First-principles data

Ga<sub>2</sub>O<sub>3</sub> [Cmc2<sub>1</sub>, No. 36] by r2SCAN -> volume 10.2 Å³ per atom; vs measured: Ga2O3 (C2/m): volume = 10.44 Å³/atom (273 K, diffraction)
VTiB<sub>2</sub>P [P3m1, No. 156] by r2SCAN -> phonon-limited resistivity at 300 K along the best direction in r2SCAN 25.78 μΩ cm, ratio of the highest to the lowest resistivity by direction in r2SCAN 1.11, phonon-limited resistivity at 77 K by Ziman's formula in r2SCAN 1.37 μΩ cm, rise of the phonon-limited resistivity with temperature at 300 K 0.49 % per K, Drude lifetime of the electrons at 300 K in r2SCAN 54.1 fs, plasma energy in r2SCAN 1.84 eV
Li3IrPd2 [P-6m2] by PBEsol -> density 8.87 g/cm³, states at Fermi level 0.45 per eV per atom
LiZnI5 [P2] by r2SCAN -> magnetic moment 0.00 μB per atom
tetragonal YC<sub>2</sub> by r²SCAN+rVV10 -> magnetic moment 0.00 μB per atom
Mo<sub>2</sub>LiTe<sub>4</sub>F [P6<sub>3</sub>/mmc, No. 194] by r²SCAN+rVV10 -> calculated Kane energy of the transition across the least direct gap 1.47 eV
RhPtSeBr<sub>5</sub> [P-1, No. 2] by r²SCAN+rVV10 -> density-of-states mass of the electrons 3.11 mₑ, electron mass in the lightest direction 0.64 mₑ, electron mass in the heaviest direction 19.56 mₑ, electrons' distance to the next band at their edge 0.38 eV, density-of-states mass of the holes 3.01 mₑ, hole mass in the lightest direction 1.65 mₑ
Hg<sub>4</sub>Mg<sub>3</sub>Ca [Im-3m, No. 229] by PBEsol -> phonon-limited resistivity at 300 K along the best direction 12.76 μΩ cm, ratio of the highest to the lowest resistivity by direction 1.00, resistivity at 300 K of a square wire 8 nm wide 20.9 μΩ cm
HBO<sub>2</sub> [R3, No. 146] by r2SCAN -> magnetic moment 0.00 μB per atom
PbAuLu [P6<sub>3</sub>mc, No. 186] by r2SCAN -> density 13.31 g/cm³, cohesive energy 4.13 eV/atom, states at Fermi level 0.141 per eV per atom
PtYSb [F-43m, No. 216] by HSE06 -> formation energy -1.43 eV per atom
La4PoO4Se [P4/mmm], temperature: 300 by r²SCAN+rVV10 -> share of the heat-carrying phonons' scattering that is by four-phonon collisions at 300 K by the Boltzmann equation in r2SCAN 11 %, free path beyond which half of the heat is carried at 300 K by the Boltzmann equation in r2SCAN 14.4 nm